DFT results

PBEsol predicts that tetragonal Y$_3$Ge$_2$ (space group P4/mbm) has a mean atomic volume of 23.6 Å3/atom.
PET-MAD-S 1.6 (machine-learned potential) gives SnGeSe2Te2 (space group P1) a mean atomic volume of 33.3 Å3/atom.
vdW-DF-C09 predicts that TiTa2 (space group I4/mmm) has a mean atomic volume of 17.3 Å3/atom.
LDA predicts that zinc-blende CdSe has a mean atomic volume of 27.4 Å3/atom. Experiment gives CdSe (P63mc) a volume of 28.05 Å³/atom (diffraction).
r²SCAN predicts that monoclinic CdMgZn$_4$O$_6$ (space group Cm) has a mean atomic volume of 12.6 Å3/atom.
MS2 gives CsRbTe3 (space group Cmc21) a mean atomic volume of 43.5 Å3/atom.
PBEsol predicts that Nb8NiPt3 (space group C2/m) has a mean atomic volume of 16.2 Å3/atom.
r2SCAN+rVV10 gives rhombohedral InAl$_4$N$_2$P$_3$ (space group R3m) a mean atomic volume of 17.1 Å3/atom.
r²SCAN predicts that BeCd3Te4 (space group P-43m) has a mean atomic volume of 31.7 Å3/atom.
r²SCAN gives trigonal La$_3$GeS$_2$ (space group P$\bar{3}$m1) a mean atomic volume of 27.6 Å3/atom.
PBEsol gives monoclinic Sc$_6$Co$_3$AsP$_2$ (space group C2) a mean atomic volume of 16.3 Å3/atom.
MACE-MPA-0 (machine-learned potential) predicts that monoclinic Sr$_3$CaPd$_2$Ni$_2$As$_8$ (space group Cm) has a mean atomic volume of 21.0 Å3/atom.
r²SCAN predicts that tetragonal CoAg$_2$Al$_2$ (space group I4mm) has a mean atomic volume of 14.8 Å3/atom.
r²SCAN gives monoclinic Sc$_2$CuAgO$_4$ (space group P2/m) a mean atomic volume of 13.4 Å3/atom.
r²SCAN gives Ni7RuSi12 (space group C222) a mean atomic volume of 12.7 Å3/atom.
r²SCAN gives monoclinic Al$_2$In$_2$AsSb$_3$ (space group C2) a mean atomic volume of 30.4 Å3/atom.
PBEsol gives SrIn5 (space group P6/mmm) a mean atomic volume of 26.7 Å3/atom.
rev-vdW-DF2 predicts that monoclinic Os$_2$O$_2$Br$_3$Cl (space group C2) has a mean atomic volume of 20.4 Å3/atom.
HSE06 predicts that monoclinic Sb$_3$As$_5$Te$_6$ (space group Pm) has a mean atomic volume of 28.5 Å3/atom.
PET-MAD-S 1.6 (machine-learned potential) predicts that rhombohedral Mg$_2$Pb$_3$S$_4$Se (space group R$\bar{3}$m) has a mean atomic volume of 23.5 Å3/atom.
r2SCAN+rVV10 predicts that rhombohedral Hf$_2$ZrTiN$_4$ (space group R$\bar{3}$m) has a mean atomic volume of 11.2 Å3/atom.
r²SCAN predicts that chalcopyrite ZnGeP2 (space group I-42d) has a mean atomic volume of 19.9 Å3/atom. As measured, it has a volume of 20.05 Å³/atom (diffraction).
SevenNet-0 (machine-learned potential) predicts that LaSbO4 (space group C2/c) has a mean atomic volume of 14.3 Å3/atom.
r²SCAN gives trigonal NbW$_2$AlN$_4$ (space group P3m1) a mean atomic volume of 11.7 Å3/atom.